DFT results

Cd3Zn2Te5 [Cm], +0.8% biaxial strain in the (100) plane by bond-order (force field) => energy relative to the unstrained cell 0.933 meV/atom, mean in-plane stress, positive in tension 0.597 GPa
BaRu2SiP [I4mm] by r²SCAN => density 6.560 g/cm³, mean distance to the nearest neighbour 2.548 Å, lattice constant a 4.156 Å, lattice constant c 11.68 Å, mean distance from the Si site to its 4 nearest neighbours 2.345 Å
Cu7Ag [Fm-3m] by HSE => computed band gap 0.00 eV
COTe [R3m] by r2SCAN+D3(BJ) => volume 27.5 Å³ per atom
TiSnTaS6 [P3m1], +0.5% uniaxial strain along [11-20] by r²SCAN => density of states within about 0.2 eV of the Fermi level 0.309 states/eV per atom
CsBrI6 [C2/m] by GGA-PBEsol => density 4.399 g/cm³, mean distance to the nearest neighbour 2.943 Å, lattice constant a 9.247 Å, lattice constant b 11.51 Å, lattice constant c 7.375 Å, β of the conventional cell 110.4 °
Cs4Au2PBi [Amm2] by r²SCAN (remark: doubtful: two programs disagree under PBEsol) => mean electron effective mass 0.50 electron masses
SrPb2Te3 [P-3m1] by PET-OMat-S (machine-learned potential) => volume 36.5 Å³ per atom
Pd4Zn3Al [I4/mmm] by GGA-PBEsol => density of states within about 0.2 eV of the Fermi level 0.345 states/eV per atom, elastic constant C11 277.0 GPa, elastic constant C12 77.35 GPa, elastic constant C13 146.4 GPa, elastic constant C33 222.9 GPa, elastic constant C44 82.99 GPa
ScAgTiSe4 [Imma] by GGA-PBEsol => volume 23.0 Å³ per atom
Ti6IrCo [I4/mmm], under +4.5% shear between [110] and [001] by GGA-PBEsol => mean distance to the nearest neighbour 2.610 Å, shortest distance from Ti to its first shell of neighbours 2.565 Å, longest distance from Ti to its first shell of neighbours 3.323 Å
TaOsAgO6 [P312] by HSE => computed band gap 0.00 eV
Ti3Co2PtSi3 [Cm], +2% uniaxial strain along [001] by r²SCAN => density of states within about 0.2 eV of the Fermi level 0.667 states/eV per atom, energy relative to the unstrained cell 2.932 meV/atom, uniaxial stress, positive in tension 3.360 GPa
Ag4WO5 [I4/m], under biaxial strain of -1% in the (001) plane by GGA-PBEsol => volume 13.1 Å³ per atom
Ga2ScAlO6 [C2/m] by vdW-DF2 => mean electron effective mass 0.34 electron masses
RuO4 [C2/c], ε_biax = +2% in the (001) plane, all other strains zero by r2SCAN+D3(BJ) (remark: doubtful) => hole mass (harmonic mean over directions) 2.731 m_e
orthorhombic BaCu2Se2 by SCAN => computed band gap 0.90 eV [observed: optical gap = 1.8 eV (roughly, at room temperature, by optical transmission and diffuse reflectance, on a polycrystal)]
C11b NbSi2, under +4.5% shear between [100] and [001] by LDA => computed band gap 0.00 eV [observed: unstrained NbSi2 (P6222): band gap = 0 eV (a metal, no gap)]
CoPt3Ni3 [Imm2] by PET-OMat-S (machine-learned potential) => bulk modulus 207 GPa
NaAuH2S2 [Pm] by GW (G₀W₀@PBEsol) => computed smallest direct gap 2.136 eV
CsNa2P [Pmmn] by SCAN+rVV10 => formation energy -0.42 eV per atom
MnGeF6 [P-1] by GGA-PBEsol => mean electron effective mass 0.61 electron masses
BaSn7P10 [P1] by r²SCAN => volume 26.6 Å³ per atom
Rb2TeO4 [I4/mmm] by GGA-PBEsol => lowest optical phonon at the zone centre (negative if imaginary) 95.19 cm⁻¹, mean electronic relative permittivity 3.798, long-wavelength refractive index (mean over directions) 1.949